Calculated properties

With PET-OMat-S (machine-learned potential), we obtain for GaSc$_2$N$_3$ (space group Cmcm, No. 63) a volume of 11.1 Å3/atom.
With MACE-MPA-0 (machine-learned potential), we obtain for Al$_2$Ga$_2$As$_3$Sb (space group Cmm2, No. 35) (uniaxial strain ε = +3% along [010]) a volume of 25.3 Å3/atom.
Calculations on Bi$_2$CdMgLi$_2$ (space group P$\bar{4}$m2, No. 115) with r²SCAN0 yield a volume of 26.0 Å3/atom.
With TPSS, we obtain for AlRh (space group P4$_2$/mmc, No. 131) a volume of 14.1 Å3/atom.
With PBEsol, we obtain for SnCdSe (space group P3m1, No. 156) a volume of 24.9 Å3/atom.
Calculations on PbIrV (space group F$\bar{4}$3m, No. 216) with rSCAN yield a volume of 19.4 Å3/atom.
With PET-MAD-S 1.6 (machine-learned potential), we obtain for KSnGaF6 (space group P312) a volume of 15.9 Å3/atom.
Calculations on SnAuSr (space group P6$_3$/mmc, No. 194) with OFR2 yield a volume of 27.2 Å3/atom. In experiments on SnAuSr (Pnma), the volume is 25.91 Å³/atom (diffraction).
Calculations on Ag$_4$C$_2$S$_5$O (space group P1, No. 1) with r2SCAN yield a volume of 20.2 Å3/atom.
Calculations on NiZn (space group R$\bar{3}$m, No. 166) with r2SCAN yield a volume of 12.4 Å3/atom. In the lab, NiZn (Pm-3m) shows a volume of 12.30 Å³/atom (diffraction).
With HSE06, we obtain for Ni$_2$FeMn$_3$ (space group P4/mmm, No. 123) (remark: doubtful: it relaxed to a cell whose proportions differ from the given one's by over 8%) a volume of 13.5 Å3/atom.
Calculations on Ga$_2$V$_2$Y (space group I4/mmm, No. 139) (at 5 GPa) with AM05 yield a volume of 16.4 Å3/atom.
With PET-OMat-S (machine-learned potential), we obtain for InNbHf (space group I4mm, No. 107) a volume of 20.7 Å3/atom.
With MACE-MPA-0 (machine-learned potential), we obtain for Ca$_2$LiPSe (space group P4/mmm, No. 123) a volume of 26.3 Å3/atom.
With HISS, we obtain for Ga$_3$Sc$_2$La (space group P4/mmm, No. 123) ((001) biaxial strain, ε = -1.6%) a volume of 20.8 Å3/atom.
With PET-OMat-S (machine-learned potential), we obtain for ordered Ge$_{0.25}$Sn$_{0.75}$O$_2$ (space group Pmmm, No. 47) a volume of 11.9 Å3/atom.
With r²SCAN+rVV10, we obtain for Na₂CaPbCl₆ (space group No. 146) a volume of 26.8 Å3/atom.
With r2SCAN, we obtain for ZrGe (space group Cmcm, No. 63) ((001) biaxial strain, ε = +3%) a volume of 19.4 Å3/atom.
With MS0, we obtain for ZrAg$_2$F$_6$ (space group P$\bar{3}$1m, No. 162) a volume of 16.0 Å3/atom.
Calculations on Cu$_5$Ti (space group Cmmm, No. 65) with HSE06 yield a volume of 12.8 Å3/atom.
Calculations on Ni$_2$Sr$_2$Si$_5$Ge (space group Amm2, No. 38) (at 2 GPa) with MACE-MPA-0 (machine-learned potential) yield a volume of 17.4 Å3/atom.
With LDA, we obtain for ScInN2 (space group Cmmm) a volume of 11.5 Å3/atom.
With HSE06, we obtain for AlCo (space group P2$_1$3, No. 198) a volume of 11.7 Å3/atom.
Calculations on Cu$_2$Rh (space group C2/m, No. 12) with PBEsol yield a volume of 12.2 Å3/atom.